Simulation summary

With r²SCAN+rVV10, we obtain for a 2D sheet of GeTiSe3 (space group R-3, No. 148) (1 layer) a formation energy of -0.72 eV per atom.

With BEEF-vdW, we obtain for the (010) surface of Co6Al5Ge (space group Cmmm) (6.0 Å film) a net magnetic moment of 0.00 μB per atom.

Calculations on the (100) surface of Mg2Sn2GeO8 (space group C2/m) (15.0 Å film) with LDA yield an electron affinity of 3.89 eV.

Calculations on Ba4AuAg2 (space group C2/m) with r²SCAN yield a density of states within about 0.2 eV of the Fermi level of 0.711 states/eV per atom.

With PET-OMat-S (machine-learned potential), we obtain for the CrNaCs2F6 (110) surface (space group Fm-3m, No. 225) (12.2 Å film) a surface energy of 0.33 J/m².

With PET-MAD-S 1.6 (machine-learned potential), we obtain for a substitutional Ge impurity at the Al site (Ge(Al)) in Al2ZrSc9 (space group P4/mmm, No. 123) (1 in 4) a substitution energy of -0.71 eV.

Calculations on a substitutional In impurity at the Zn site (In(Zn)) in ZnIr2Fe (space group P4/mmm, No. 123) (1 in 8) with r²SCAN yield a density of states within about 0.4 eV of the Fermi level of 0.665 states/eV per atom, a spin polarisation near the Fermi level of -0.82 %, a net spin moment of the cell of 0.143 μB and a largest spin moment on one atom of 2.973 μB.

Calculations on the (100) surface of Pb3Sn2SeTe4 (space group I4/mmm) (4.5 Å film) with PBEsol yield an ionization potential of 4.60 eV.

Calculations on a substitutional Cd impurity at the Nb site (Cd(Nb)) in layered NbLiO2 (1 in 8) with HSE06 (remark: doubtful) yield a calculated widest gap near the Fermi level of 0.203 eV and a net spin moment of the cell of 3 μB.

With PBEsol, we obtain for the PtNa2Te2 (100) surface (space group Cmc21, No. 36) (7.8 Å film) an electron affinity of 3.37 eV.

Calculations on ZnIr2Cr (space group P4/mmm, No. 123) with PBEsol (remark: without LO-TO splitting) yield a highest zone-center phonon frequency of 299 cm⁻¹.

Calculations on a substitutional Mo impurity at the Nb site (Mo(Nb)) in A15 SnNb3 (1 in 24) with PBEsol yield a density of states within about 0.4 eV of the Fermi level of 1.128 states/eV per atom.

Calculations on the (100) surface of FeIr2 (space group C2/m) (9.3 Å film) with MACE-MPA-0 (machine-learned potential) (remark: not the ground state) yield a surface energy of 2.85 J/m².

Calculations on RaLi2GeTe2Se2 (space group Fmm2, No. 42) with r²SCAN yield a volume of 30.1 Å³ per atom.

With r²SCAN+D3(BJ)-ATM, we obtain for a neutral Cu monovacancy (V(Cu)) in a sheet of CuI (36-atom cell, I-rich) a formation energy of -0.69 eV.

Calculations on AlGa2Rh4Y (space group R-3m, No. 166) with MACE-MPA-0 (machine-learned potential) yield a lowest optical phonon at the zone centre (negative if imaginary) of 104.2 cm⁻¹.

With r²SCAN, we obtain for a 2D sheet of CrTiCl6 a largest spin moment on one atom of 3.019 μB.

With HSE06, we obtain for Zr4Os (space group P-1) a density of states within about 0.4 eV of the Fermi level of 0.840 states/eV per atom.

Calculations on a substitutional Ni impurity at the Rh site (Ni(Rh)) in a sheet of RhSbS3 (1 in 8) with PET-OMat-S (machine-learned potential) yield a substitution energy of 0.71 eV.

Calculations on a neutral Al monovacancy (V(Al)) in AlRh4La2Ge3 (space group P-4m2, No. 115) (40-atom cell) with r²SCAN yield a mean outward shift of the defect site's first shell of neighbours of -0.085 Å and a largest shift of a host atom of 0.087 Å.

Calculations on a substitutional Cd impurity at the Mg site (Cd(Mg)) in InYMg (space group P31m, No. 157) (1 in 9) with PET-OMat-S (machine-learned potential) yield a substitution energy of -0.09 eV.

With MACE-MPA-0 (machine-learned potential), we obtain for NiAsS (space group Pca21) a volume of 15.4 Å³ per atom. Experiment gives NiAsS (P213) a volume of 15.28 Å³/atom (diffraction).

Calculations on the LiO (001) surface (space group Pnma, No. 62) (9.2 Å film) with HSE06 yield an electron affinity of 0.98 eV.

Calculations on the Zn5Zr4Hf (110) surface (space group P4/mmm, No. 123) (9.3 Å film) with HSE06 yield a density of states within about 0.2 eV of the Fermi level of 0.495 states/eV per atom.